Simulation summary

## V2C (Pbcn)
DFT-r2SCAN results
volume: 11 Å^3/atom
lab value: volume = 10.99 Å³/atom (diffraction)

## diamond (C)
rev-vdW-DF2 results
remark: without LO-TO splitting
maximum zone-center phonon frequency (no LO-TO splitting): 1296 cm^-1
lab value: highest zone-centre phonon = 1332 cm⁻¹ (diamond, single crystal, Raman)

## monoclinic Bi4CsTe6 (C2/m)
DFT-PBE results
formation energy: -0.4 eV/atom

## chalcopyrite CuInSe2 (I-42d)
HSEsol results
theoretical minimum direct band gap: 0.80 eV
lab value: band gap = 1.02 eV (chalcopyrite, 300 K)

## hexagonal InO3Tb (P6_3cm)
DFT-PBEsol results
formation energy: -2.6 eV/atom

## Pd3Si (Pnma)
rev-vdW-DF2 results
volume: 15 Å^3/atom

## defect chalcopyrite HgIn2Te4 (I-4)
DFT-r2SCAN results
formation energy: -0.4 eV/atom

## wurtzite MgTe
DFT-r2SCAN results
cohesive energy: 3.05 eV/atom
lab value: MgTe (phase not stated): cohesive energy = 132 kcal/mol (four-coordinate structure)

## monoclinic NiPS3 (C2/m)
HSEsol results
formation energy: -0.6 eV/atom

## wolframite-type MgO4W (P2/c)
optB88-vdW results
volume: 11 Å^3/atom
lab value: volume = 11.00 Å³/atom (diffraction)

## hcp Re (P6_3/mmc)
DFT (LDA) results
longitudinal elastic wave velocity: 5.56 km/s
transverse speed of sound: 3.00 km/s
T_D: 410 K
lab value: longitudinal speed of sound = 5360 m/s (hcp, 293 K), transverse speed of sound = 2930 m/s, or 2.93 km/s (hcp), Debye temperature = 415 K (calorimetric, low-temperature specific heat)

## 312 MAX phase C2GeTi3
DFT-HSE06 results
compression modulus: 195 GPa
lab value: bulk modulus = 186 GPa (300 K, ultrasonic pulse echo)